GeSn2 (P3m1), +4.5% uniaxial strain along [0001] / GFN1-xTB (tight binding) / lowest optical phonon at the zone centre (negative if imaginary) 20.60 cm⁻¹
orthorhombic HgCd₃Se₂Te₂ (Amm2, no. 38) / r2SCAN / mean electron effective mass 0.05 electron masses
Au2AgSn (Pm) / MACE-MPA-0 (machine-learned potential) (remark: doubtful) / volume 20.7 Å³ per atom
rhombohedral Cd₄SnTe₅ (R-3m, no. 166), on the lattice of Pb4SnTe5 / HSE06 / density of states within about 0.2 eV of the Fermi level 0.172 states/eV per atom
orthorhombic Ba₂GeSe₄ (Ama2, no. 40) / HSE06 / theoretical band gap 2.80 eV
rhombohedral Hg₅SSeTe₃ (R3m, no. 160), +2% uniaxial strain along [0001], other dimensions held / r2SCAN / lowest optical phonon at the zone centre (negative if imaginary) 14.51 cm⁻¹
BN (F-43m) / PBEsol (remark: without LO-TO splitting) / highest zone-center phonon frequency 1047 cm⁻¹ [experiment: highest zone-centre phonon 1054 cm⁻¹]
orthorhombic CaS₂ (Immm, no. 71) / B3PW91 / theoretical band gap 1.65 eV
trigonal SrCaAu₂Ga₂ (P-3m1, no. 164) / BEEF-vdW / density of states within about 0.2 eV of the Fermi level 0.582 states/eV per atom
L12 VIr₃ / BEEF-vdW / lowest optical phonon at the zone centre (negative if imaginary) 115.9 cm⁻¹
trigonal Zr₂Sn₂PtS₁₀ (P-3m1, no. 164), at 1.5 GPa / HSE06+D3(BJ) / volume 20.0 Å³ per atom
tetragonal YPt₃P (P4mm, no. 99) / HSEsol (remark: without LO-TO splitting) / highest zone-center phonon frequency 470 cm⁻¹
tetragonal Mg₂CdZnO₄ (I-42m, no. 121), +1.6% biaxial strain in the (001) plane / PBE0-1/3 / theoretical band gap 4.45 eV
rhombohedral BaCaCuAl (R3m, no. 160), on the lattice of BaCaCuGa / PBEsol / density of states within about 0.2 eV of the Fermi level 0.834 states/eV per atom / mean Fermi velocity 3.163 10⁵ m/s / Drude plasma energy (mean over directions) 2.981 eV / Drude plasma energy (in the basal plane) 3.119 eV / Drude plasma energy (along c) 2.683 eV / resistivity times mean free path, ρλ (mean over directions) 22.70 10⁻¹⁶ Ω m²
rhombohedral Mg₃CdTeS₃ (R3m, no. 160) / r2SCAN / formation energy -1.28 eV per atom
monoclinic Cd₂HfO₄ (C2/m, no. 12) / r2SCAN+rVV10 / volume 13.2 Å³ per atom